Simulation summary

LiPO3 (R-3) by r2SCAN+rVV10 -> mass per unit volume 1.98 g/cc, energy relative to the most stable decomposition products 47 meV per atom, cohesive energy (E_coh) 5.18 eV per atom [observed: LiPO3 (monoclinic, P2/c): density = 2.461 g/cm³]
HgAsO₃ (P3̄1m, no. 162) by r2SCAN+rVV10 -> mean atomic volume 15.6 Å3/atom
Sc₃IrC₄ (C2/m, no. 12) by r²SCAN -> mean atomic volume 11.6 Å3/atom [observed: volume = 11.57 Å³/atom (diffraction)]
LiNi₂FeO₄ (Cmmm, no. 65) by r2SCAN+U -> total magnetic moment per atom 0.62 μ_B/atom
Ca₂GeAsCl₅ (P3m1, no. 156) by r2SCAN+rVV10, averaged at 300 K -> ⟨mh*⟩ 0.62 m_0
Tm₃W₂O₃S₄Cl₃ (P3, no. 143) by HSE06 (remark: 4f levels left out) -> calculated band gap 2.28 eV
TlLaCdSe₃ (R3m, no. 160) by HSE06 -> calculated smallest direct band-gap energy Eg,dir 1.91 eV
Ag5SbS4 (Cmc21) by HSE06 -> calculated smallest direct band-gap energy Eg,dir 1.60 eV, calculated Eg (with SOC) 1.53 eV, mass per unit volume 5.96 g/cc, energy relative to the most stable decomposition products 14 meV per atom [observed: band gap = 1.62 eV (stephanite, powder, diffuse reflectance spectroscopy), density = 6.2 g/cm³ (stephanite, specific gravity of mineral)]
LaCl (R-3m) by r2SCAN+rVV10 -> largest principal value of the plasma frequency tensor 1.22 eV, ωp,mid/ωp,min 4.1
Tl4SnSe3 (I4/mcm) by r2SCAN+rVV10 -> total magnetic moment per atom 0.00 μ_B/atom
IrBr₃ (C2/m, no. 12) by HSE06 -> calculated band gap 2.76 eV
NbS2Cl2 (C2/m) by r²SCAN -> mean atomic volume 23.1 Å3/atom [observed: volume = 21.75 Å³/atom (diffraction)]